{"compound": "As2Se6S", "space_group": "C2/m", "method": "r²SCAN+D4", "elastic shear modulus [GPa]": 18, "E [GPa]": 47}
{"compound": "Ni2Te3O8", "space_group": "C2/c", "system": "neutral nickel-site vacancy (V_Ni)", "method": "r²SCAN+U", "net magnetic moment of the vacancy supercell relative to the pristine supercell [Bohr magnetons]": 2}
{"compound": "Zr12Ta8C20N", "space_group": "R3m", "system": "without spin polarization", "method": "DFT (r2SCAN)", "heat of formation [eV per atom]": -0.79}
{"compound": "Y2O2(O2)", "space_group": "C2/m", "method": "hybrid DFT (HSE06)", "computed smallest direct band-gap energy E_g,dir [eV]": 5.96}
{"compound": "ordered ZnTe0.8Se0.2", "space_group": "P3m1", "method": "hybrid DFT (HSE06)", "computed band gap [eV]": 1.51}
{"compound": "mu-Nb6Co7", "space_group": "R-3m", "method": "DFT (r2SCAN)", "elastic shear modulus [GPa]": 80, "E [GPa]": 211}
{"compound": "Li2Sn2S3", "space_group": "C2/m", "method": "r²SCAN+rVV10", "volume [Å^3/atom]": 21.3}
{"compound": "pyrochlore Y2Ge2O7", "space_group": "Fd-3m", "method": "G0W0 with the Bethe-Salpeter equation (from r²SCAN)", "remark": "estimated for the indirect exciton, with the direct one at 5.74 eV", "computed optical bandgap at the G0W0/BSE level [eV]": 5.57}
{"compound": "Ba3Y4O9", "space_group": "R3", "method": "hybrid DFT (HSE06)", "computed smallest direct band-gap energy E_g,dir [eV]": 5.18, "density [g/cm³]": 5.59, "experiment": "band gap 5.59 eV (powder, diffuse reflectance)"}
{"compound": "Ti4TaN4", "space_group": "I4/m", "system": "interstitial hydrogen atom (H_i)", "method": "DFT (r2SCAN)", "H binding energy (one added atom) [eV]": 0.48, "relaxation volume of one H interstitial [Å3]": 0.1, "change in total magnetization of the cell upon insertion of one H atom [Bohr magnetons]": 0.00}
{"compound": "BiS2", "space_group": "C2/m", "system": "(001) surface", "method": "r²SCAN+rVV10", "surface energy per unit area [J/m^2]": 0.31}
{"compound": "ordered Mg0.75Cd0.25Te", "space_group": "P-4m2", "system": "interstitial fluorine atom (F_i)", "method": "r²SCAN+rVV10", "remark": "may include the filling of a band", "F binding energy (one added atom) [eV]": 3.06}